DFT results

When ErVO4 (I41/amd) is calculated with PBE0 (remark: 4f levels left out), the calculated bandgap energy is 5.3 eV.
We ran r2SCANh on MnPS3 (C2/m) (on the r2SCAN+rVV10 structure) and found that its calculated bandgap energy is 2.8 eV. In experiments on it, the band gap is 3.0 eV (monoclinic).
When CsSmCdSe₃ (Cmcm) is calculated with AM05 (remark: 4f levels left out), the calculated bandgap energy is 2.1 eV. Experiment gives CsSmCdSe3 (Cmcm) a band gap of 2.47 eV (single crystal, (010) face).
When β-potassium borohydride is calculated with BLYP, the calculated bandgap energy is 6.2 eV.
We ran PBE0 on rhombohedral potassium iodate and found that its calculated bandgap energy is 4.7 eV. When KIO3 (P1) is measured, the optical gap is 4.02 eV (single crystal, 298 K, optical absorption edge).
We ran r2SCANh on rubidium carbonate (P2₁/c) and found that its calculated bandgap energy is 5.0 eV.
We ran r2SCANh on Rb₂Cu₂TiS₄ (P4₂/mcm) (geometry optimized with r2SCAN) and found that its calculated bandgap energy is 2.5 eV. When it is measured, the optical gap is 2.19 eV (at an unstated temperature, from optical measurements).
We ran B3LYP on PbCu₂O₂ (C2/c) and found that its calculated bandgap energy is 2.5 eV. When it is measured, the band gap is 1.7 eV (powder, optical measurement).
We ran LC-ωPBE on NiNb2O6 (Pbcn) (on the r2SCAN+U structure) and found that its calculated bandgap energy is 9.4 eV. Measurements on it find a band gap of 2.2 eV (columbite-type orthorhombic).
We ran HSE06 on α-aluminum hydride and found that its calculated bandgap energy is 3.5 eV. Experimentally, AlH3 (R-3c) has an optical gap of 3.72 eV (powder, UV-vis diffuse reflectance absorption edge).
We ran DD-r2SCANH with spin-orbit coupling on CaZn₂N₂ (P3̄m1) (geometry optimized with r2SCAN) and found that its calculated bandgap energy is 2.1 eV. In experiments on CaZn2N2 (P-3m1), the band gap is 1.9 eV (crystalline CaZn2N2, powder, 300 K, optical absorption).
When Heusler Ru₂HfSn (Fm3̄m) is calculated with r2SCAN0, the calculated bandgap energy is 1.1 eV.